Calculated properties

sphalerite-type cadmium(II) selenide by r2SCAN0 → lattice parameter a 6.111 Å; vs measured: a = 6.05 Å (cubic, 300 K)
D024 HfPd$_3$ by MS2 → lattice parameter a 5.585 Å, c-axis lattice parameter 9.162 Å; vs measured: a = 5.595, c = 9.192 Å (DO24)
monoclinic zirconium triselenide (P2$_1$/m, #11) by r²SCAN → lattice parameter a 5.483 Å, b-axis length 3.779 Å, c-axis lattice parameter 9.744 Å, beta 97.67 °; vs measured: a = 5.411, b = 3.749, c = 9.44 Å (on the paper's own axes)
CsInTe2 (C2/c) by r2SCAN0 → lattice parameter a 12.499 Å, b-axis length 12.500 Å, c-axis lattice parameter 18.224 Å, beta 99.86 °
c-Zr3N4 (I-43d) by r²SCAN → lattice parameter a 6.776 Å; vs measured: a = 6.74 Å (powder)
sillenite-type Bi$_{12}$O$_{20}$Ti by AM05 → lattice parameter a 10.203 Å; vs measured: a = 10.177 Å (sillenite, single crystal)
monoclinic MoO$_7$SeZn$_2$ (P2$_1$, #4) by optB86b-vdW → lattice parameter a 5.162 Å, b-axis length 8.315 Å, c-axis lattice parameter 7.238 Å, beta 98.85 °
schreibersite (triiron phosphide) by r2SCAN+D3 → lattice parameter a 9.067 Å, c-axis lattice parameter 4.353 Å; vs measured: a = 9.1, c = 4.45 Å (tetragonal)
CrB-type PtZr by GGA-PBEsol → lattice parameter a 3.396 Å, b-axis length 10.304 Å, c-axis lattice parameter 4.273 Å
monoclinic bismuth iron molybdate by PBE+U → lattice parameter a 17.111 Å, b-axis length 11.876 Å, c-axis lattice parameter 5.345 Å, beta 107.57 °
tetragonal iron digermanide (I4/mcm, #140) by rVV10 → lattice parameter a 5.969 Å, c-axis lattice parameter 4.987 Å; vs measured: a = 5.909, c = 4.955 Å (CuAl2 type, neutron diffraction)
MoSi2-type Hf2Cu (I4/mmm) by revPBE → lattice parameter a 3.200 Å, c-axis lattice parameter 11.280 Å; vs measured: a = 3.164, c = 11.153 Å (C11b)
orthorhombic CsDyTe$_3$Zn (Cmcm, #63) by revTPSS → lattice parameter a 4.374 Å, b-axis length 17.208 Å, c-axis lattice parameter 11.569 Å; vs measured: a = 4.384, b = 16.709, c = 11.619 Å (153 K, diffraction, on the paper's own axes)
demicheleite-(Br) (bismuth thiobromide) by rVV10 → lattice parameter a 8.297 Å, b-axis length 4.128 Å, c-axis lattice parameter 9.893 Å; vs measured: a = 8.02, b = 4.01, c = 9.7 Å (diffraction, on the paper's own axes)
Cs3Nb2AsSe11 (Cc) by vdW-DF3-opt2 → lattice parameter a 15.143 Å, b-axis length 13.711 Å, c-axis lattice parameter 10.143 Å, beta 98.05 °
orthorhombic EuGa$_2$Se$_4$ (Fddd, #70) by rev-vdW-DF2 → lattice parameter a 12.852 Å, b-axis length 21.206 Å, c-axis lattice parameter 21.374 Å; vs measured: a = 12.736, b = 21.336, c = 21.579 Å (diffraction, on the paper's own axes)